[HSE06@PBE] LiMgF3 (#63): calculated band gap E_g = 9.28 eV
[rSCAN] MoNi (P4/mmm): calculated band gap E_g = 0.00 eV
[HSE06@PBE] NaMgF3 (Cmcm), started as Cmcm: calculated band gap E_g = 9.18 eV
[DFT-r2SCAN] Ti2CSi (Pmmn), at 3 GPa: calculated band gap E_g = 0.00 eV
[DFT-r2SCAN] Ni (nickel) (#139): calculated band gap E_g = 0.00 eV [measured: Ni (Fm-3m): band gap = 0 eV (a metal, no gap)]
[DFT (LDA)] α-germanium telluride (#160), [11-20] axis strained uniaxially by +1%: calculated band gap E_g = 0.38 eV [measured: unstrained GeTe (R3m): optical gap = 0.8 eV (crystalline, approximate absorption edge, probably Burstein-shifted above the true gap)]
[HSE06@PBE] NaLi7O4 (P-43m), +4.5% shear strain between [110] and [001]: calculated band gap E_g = 6.01 eV
[DFT-HSE06] PdBr2 (palladium(II) bromide), 2D sheet, at the lattice parameters of NiBr2: calculated band gap E_g = 0.00 eV
[DFT-r2SCAN] Bi2FeAlO6 (P4/mmm): calculated band gap E_g = 0.00 eV
[GW (G₀W₀@PBE)] CuPt-type In0.5Al0.5P: calculated band gap E_g = 1.99 eV [measured: In0.5Al0.5P (alloy, F-43m): smallest direct gap = 2.61 eV (film, 6e+17 carriers per cm³, p-type cladding layer in laser structure, photoreflectance)]
[GW (G₀W₀@PBE)] AgCl (Pm-3m): calculated band gap E_g = 1.86 eV [measured: AgCl (Fm-3m): band gap = 3.25 eV (indirect)]
[DFT-PBE] GeSiN2O (#8), +2% (001) biaxial strain, out-of-plane dimension fixed: calculated band gap E_g = 3.37 eV
[DFT (LDA)] greenockite (cadmium sulfide): calculated band gap E_g = 0.88 eV [measured: band gap = 2.42 eV (bulk)]
[DFT-PBE] Ta2O5 (Cmmm), +2.25% biaxial strain in the (001) plane: calculated band gap E_g = 2.11 eV [measured: unstrained Ta2O5 (phase not stated): band gap = 4.0 eV (approximate)]
[DFT-PBEsol] Ga3BAs4 (#160), at the lattice parameters of In3BAs4: calculated band gap E_g = 0.00 eV
[PBE0@PBE] BaSrHf2O6 (#123): calculated band gap E_g = 6.16 eV
[PBEsol+D3(BJ)] ordered SnS0.75Se1.25 (#8), (100) plane strained biaxially by -1%: calculated band gap E_g = 0.54 eV
[PBE0] PBr3 (P63), -1% biaxial strain in the (0001) plane: calculated band gap E_g = 4.66 eV
[B3LYP] GeTiO4 (#216), -4.5% (001) biaxial strain, out-of-plane dimension fixed: calculated band gap E_g = 6.80 eV
[PBEsol+SOC] ordered AlP0.25As0.75 (#215), [001] axis strained uniaxially by -1%: calculated band gap E_g = 1.08 eV
[DFT-PBEsol] zinc metagermanate ilmenite: calculated band gap E_g = 2.06 eV
[DFT-r2SCAN] BiInSb2Te6 (#160), at 1 GPa: calculated band gap E_g = 0.00 eV
[DFT-r2SCAN] CdPbO2 (#99): calculated band gap E_g = 0.68 eV
[DFT-r2SCAN] SnGeO4 (P-421m): calculated band gap E_g = 1.78 eV
[HSEsol] anatase (titanium dioxide): calculated band gap E_g = 3.59 eV [measured: band gap = 3.23 eV (anatase)]
[DFT-PBE] Bi7Sb (#160), [0001] axis strained uniaxially by -1%: calculated band gap E_g = 0.00 eV
[HSE06@PBE] Li2PdH4 (I4/mmm), -3% biaxial strain in the (001) plane (remark: doubtful: the step to a band edge, which was taken from another method's bands, may not hold here): calculated band gap E_g = 2.06 eV
[SCAN] L12 Pt3Sn: calculated band gap E_g = 0.00 eV
[HSE06@PBE] GaS (gallium(II) sulfide), 2D sheet, in-plane ε_xx = ε_yy = +1.2%: calculated band gap E_g = 2.83 eV
[HSEsol] zinc-blende GaAs (F-43m): calculated band gap E_g = 0.92 eV [measured: band gap = 1.4 eV (cubic, 298 K)]
[DFT-PBE] MgZn2O3 (#156), ordered, space group P3m1, 17% unlike pairs: calculated band gap E_g = 1.25 eV [measured: MgZn2O3 (alloy, P63mc): band gap = 3.99 eV (film, optical transmission)]
[B3LYP] InGaSeTe (#187), (0001) plane strained biaxially by -0.5%: calculated band gap E_g = 0.97 eV